Simulation summary

Compound; Space group; System; experimental value; Theory; Remark; Magnetic moment [μB per atom]
MoAu8; I4/mmm; -; -; HISS; -; 0.5
orthorhombic RuMnSc4; Pmmn; constrained to the Ti4MnRu lattice; -; DFT-PBEsol; -; 0.0
triclinic MnNaO2; P-1; constrained to the AgMnO2 lattice; -; PBE0; -; 0.0
cubic Ti3Si; Fm-3m; -; -; optB86b-vdW; -; 0.4
orthorhombic Ni5Co6Ir; Cmmm; +4.5% uniaxial deformation along [001]; -; DFT-PBEsol; doubtful: it relaxed to a cell whose proportions differ from the given one's by over 8%; 1.2
monoclinic Co2Fe3Mn; Pm; -; -; DFT-PBEsol; -; 2.1
orthorhombic SnVO4; Pmn21; -; -; DFT (LDA); -; 0.2
tetragonal NiPt2Fe; P4/mmm; -; -; WC; -; 1.2
CrCoFe6; I4/mmm; -; -; OFR2; doubtful; 1.7
tetragonal Mn6C2O; P42/mnm; -; -; r2SCAN+rVV10; -; 2.0
Fe5Al3; Cmmm; +0.75% uniaxial strain along [001]; -; HISS; doubtful: the cells may be in different spin or electronic states, so their differences needn't come from the stated change; 1.5
tetragonal GaCuMn2; P4/mmm; -; -; PBEsol+SOC; -; 1.4
NbCo3NiAg; Cm; Cm order with 33% unlike pairs; -; DFT-PBEsol; -; 0.3
cubic SnMn3; Fm-3m; uniaxially strained by -4.5% along [001], zero transverse strain; -; DFT-PBEsol; "not the ground state; doubtful"; 0.3
tetrataenite (NiFe); -; +1.2% uniaxial deformation along [001]; unstrained NiFe (alloy, Fm-3m): saturation moment per atom 1.64 μB (magnetic induction); PBEsol+SOC; -; 1.6
tetragonal Pd8Fe; I4/mmm; constrained to the FeAu8 lattice; -; DFT (r2SCAN); -; 0.7
tetragonal GaMn2Ta; P4/mmm; +3.6% biaxial (001) strain at constant perpendicular cell length; -; rMS-RPBEl; -; 1.0
tetragonal Fe5B2Si; I4/mcm; +2.4% uniaxial deformation along [100]; unstrained Fe5B2Si (tetragonal Cr5B3 type, I4/mcm): saturation moment per atom 1.133 μB (ceramic, 5 K, SQUID magnetometry); DFT-PBEsol; -; 1.0
tetragonal Co4LaCaAs4; P4/mmm; -; -; DFT-PBEsol; -; 0.3
orthorhombic Al2PdFe2B2; Cmmm; (001)-plane biaxial strain: -1.6%; -; DFT-PBEsol; -; 0.3
tetragonal MgGdAsO; P4/nmm; -; -; LC-ωPBE; -; 1.8
cubic AlCr4CuSe8; F-43m; -2% uniaxial deformation along [110]; -; DFT-PBEsol; -; 0.9
wolframite-type WFeO4; -; -; -; DFT (r2SCAN); -; 0.7
tetragonal Ag3MnSe4; I-42m; opposite spins on successive (101) layers; -; EV93; -; 0.0